| Formula | Space group | Case | measured | Method | Remark | Result |
|---|---|---|---|---|---|---|
| GeSc2Te4 | I-4m2, No. 119 | point defect In_Ge, 1 out of 5 | - | GGA-PBE | - | ΔE_sub -0.08 eV |
| In2AlGaSe2Te2 | Pm | sheet, 1 layer | - | PBE+D3(BJ) | doubtful | EA 4.44 eV |
| Mo | Im-3m, No. 229 | - | a = 3.14 Å (bcc, 293 K), density = 10220 kg/m³ (>99% pure) | LDA | - | lattice constant a 3.110 Å; mass per unit volume 10.59 g/cm^3; average nearest-neighbor distance 2.693 Å; smallest interatomic separation 2.693 Å |
| rock salt MgS(110) surface | Fm-3m, No. 225 | 9.2 Å thin film | - | GGA-PBEsol | - | surface energy 1.05 J m⁻² |
| BiSb3S3Te3 | - | 2D form | - | GGA-PBEsol | doubtful | VBM depth below vacuum 5.30 eV |
| HfO2 | Pbca, No. 61 | - | HfO2 (monoclinic, P21/c): smallest direct gap = 5.61 eV (powder, 300 K, diffuse reflectance) | GGA-PBE | - | calculated smallest direct gap 4.012 eV |
| LaBiAl2O6 | P4/mmm, No. 123 | - | - | GGA-PBEsol | - | hole eff. mass (directional harmonic avg.) 1.144 m₀; LaAlO3–BiAlO3 mixing energy (Pm-3m endmembers as reference) -3.326 meV/atom |
| γ-InSe | R3m | sheet, 2 layers | InSe (layered, R3m): electron affinity = 4.45 eV (few layers) | r2SCAN+rVV10 | - | EA 4.50 eV |
| hexagonal diamond Si(0001) surface | P6_3/mmc, No. 194 | H-terminated 6.3 Å slab | bulk Si (4-layer polytype, P63/mmc): band gap = 1.2 eV (optical transmission) | HSE06@PBE | - | calculated band gap 1.85 eV |
| YScSi2O7 | C2, No. 5 | point defect V_O[0] (site 2 of 4), 33-atom supercell, referenced to the pure elements | - | MACE-MPA-0+D3(BJ) (machine-learned potential) | - | defect formation energy 6.51 eV |
| Al3PAs2 | Cc | (010) surface, 17.9 Å film | - | revPBE | - | EA 4.37 eV |
| Ga4SeS3 | P3m1, No. 156 | point defect As_S (site 2 of 3), 1 out of 12 | - | PBE+D4 | doubtful | net magnetic moment of the simulation cell (spin only) 0.192 μB; largest atomic spin magnetic moment 0.079 μB |
| WP(11-20) surface | P-6m2, No. 187 | 6.4 Å thin film | - | PW91 | - | work function φ 4.64 eV |
| HfWCN | P3m1, No. 156 | point defect V_N[0], 36-atom simulation cell | - | r²SCAN | - | average outward relaxation of the first-neighbor shell around the defect 0.028 Å; largest host-atom relaxation distance 0.035 Å |
| MnFePdNiPt4 | Amm2, No. 38 | - | - | GGA-PBE | - | average distance from Pt to its 12 nearest neighbors 2.734 Å |
| 1T-TaS2 | - | point defect P_S, 1 out of 18 | - | GGA-PBE | doubtful: it includes the strain energy of another functional's geometry | ΔE_sub 1.32 eV |